First-principles data

## Sc6InN7 [Immm], +6.75% [100]/[001] shear strain
DFT (LDA) results
remark: doubtful: the gap is so narrow that the bands may be inverted
hole effective mass (harmonic mean over directions): 0.484 m₀

## ordered Ge1.5Si1.5N4 [P-6]
DFT (PBEsol) results
lattice constant a: 7.835 Å
c-axis length: 2.995 Å
theoretical density: 4.320 g/cm3
avg. NN distance r_NN: 1.766 Å
shortest N–X distance (X in the first shell): 1.736 Å
longest N–neighbour distance in the first coordination sphere: 1.856 Å

## La2YAlO6 [P4/mmm]
HSE06@PBE results
calculated electronic band gap: 3.78 eV

## strontium monoxide [P63/mmc], hexagonal wurtzite as starting point
RPBE results
E − E(P63/mmc): -68.95 meV atom⁻¹

## Ba3CrAsSb2 [Cmce]
DFT (PBE) results
heat of formation: -0.79 eV atom⁻¹

## Li2AgIn [Fm-3m]
DFT (PBEsol) results
DOS within ~0.2 eV of E_F: 0.300 states/eV per atom
average Fermi velocity: 11.01 10⁵ m/s
isotropic shear modulus μ (Hill approximation): 20.02 GPa
Hill Young's modulus E_H: 52.31 GPa
stiffness matrix element C11: 52.46 GPa
stiffness matrix element C12: 41.33 GPa

## C3Si [P3m1]
PET-MAD-S 1.6 (machine-learned potential) results
volume per atom: 8.0 Å³ per atom

## Ag3Sn [Pm-3m], keeping the Pt3Sn lattice
DFT (PBE) results
Debye temperature from elastic wave velocities: 260.6 K

## ZrCoSi4 [Amm2]
DFT (r2SCAN) results
DOS within ~0.2 eV of E_F: 0.518 states/eV per atom

## Pb2CuWS6 [I4/m]
DFT (PBEsol) results
heat of formation: -0.32 eV atom⁻¹

## K5NBr2 [P4/mmm], keeping the K5NI2 lattice
revPBE results
remark: doubtful
DOS within ~0.2 eV of E_F: 0.225 states/eV per atom

## SrP2 [I4/mmm]
DFT (PBE) results
calculated electronic band gap: 0.00 eV
lab value: SrP2 (P21/c): band gap 1.3 eV (UV-vis spectroscopy)

## ordered Mg0.25Cd0.5Hg0.25Se [Pmm2]
DFT (PBE) results
lattice constant a: 4.370 Å
cell length b: 8.704 Å
c-axis length: 6.159 Å
theoretical density: 5.427 g/cm3
avg. NN distance r_NN: 2.645 Å
shortest Hg–X distance (X in the first shell): 2.705 Å

## Cu6FeGeS8 [F-43m], -2.4% biaxial strain in the (001) plane
DFT (PBEsol) results
net magnetic moment μ: 0.15 μB per atom

## NbW2MoS8 [P3m1], biaxial ε_∥ = +1%, (0001) plane
GFN1-xTB (tight binding) results
volume per atom: 17.3 Å³ per atom

## NiAs-type molybdenum mononitride [P63/mmc]
PBE+SOC results
calculated electronic band gap: 0.00 eV
lab value: MoN (phase not stated): band gap 0 eV (a metal, no gap)

## TaMnCoAl [F-43m], +1.5% uniaxial strain along [110]
DFT (r2SCAN) results
remark: doubtful: it includes the strain energy of another functional's geometry
strain energy E_s: 6.364 meV atom⁻¹

## Li2Au3Cl6 [C2/m], pressurized to 4.5 GPa
PBEsol+D3(BJ) results
remark: doubtful
DOS within ~0.4 eV of E_F: 0.333 states/eV per atom

## In5GaP5Sb [P3m1]
DFT (PBE) results
heat of formation: -0.22 eV atom⁻¹

## SnSi3 [P-4m2]
DFT (PBEsol) results
remark: without LO-TO splitting
highest phonon wavenumber at q = 0 (without LO–TO splitting): 453 cm-1

## Bi2O2Se [I4/mmm], +0.8% biaxial strain in the (110) plane
RPBE results
calculated direct band gap: 1.076 eV

## RuCuHg2 [P4/mmm], keeping the CoCuHg2 lattice
DFT (PBE) results
avg. NN distance r_NN: 2.754 Å
average Ru-site bond length (14 nearest neighbors): 2.978 Å

## InNbS4 [R-3m]
DFT (PBE) results
DOS within ~0.2 eV of E_F: 0.472 states/eV per atom

## ordered In0.5Al0.5MnSn [P4mm], alternating spin-up and spin-down (110) planes
DFT (PBE) results
DOS within ~0.4 eV of E_F: 0.670 states/eV per atom
maximum spin magnetic moment on a single atom: 2.855 μB
ΔE vs. FM start: 43.28 meV per Mn atom

## SrSnS2 [Pmm2]
DFT (PBEsol) results
calculated direct band gap: 0.228 eV

## SrMg2N2 [P4mm], -1.5% uniaxial strain along [100]
B3LYP results
calculated electronic band gap: 2.69 eV

## germanium disulphide [P42/nmc], biaxial ε_∥ = -4.5%, (001) plane
PET-MAD-S 1.6+D3(BJ) (machine-learned potential) results
strain energy E_s: 39.39 meV atom⁻¹
⟨σ_∥⟩ (tension positive): -6.690 GPa

## ordered W0.5Mo0.5S1.5Se0.5, freestanding sheet, uniaxial strain of +1.6% in the sheet plane, transverse to the shortest primitive vector, no Poisson relaxation
PBE0@PBE results
calculated direct band gap: 2.753 eV

## Ba2ZrPbO6 [Fm-3m]
PBE0@PBE results
calculated direct band gap: 4.706 eV

## Zr3N2O3 [Cmc21]
DFT (PBEsol) results
calculated direct band gap: 2.821 eV

## Ti2N2O [Cc]
WC results
calculated direct band gap: 1.390 eV

## WReS4 [P-6m2], pressurized to 6 GPa
r²SCAN+rVV10 results
DOS within ~0.2 eV of E_F: 0.542 states/eV per atom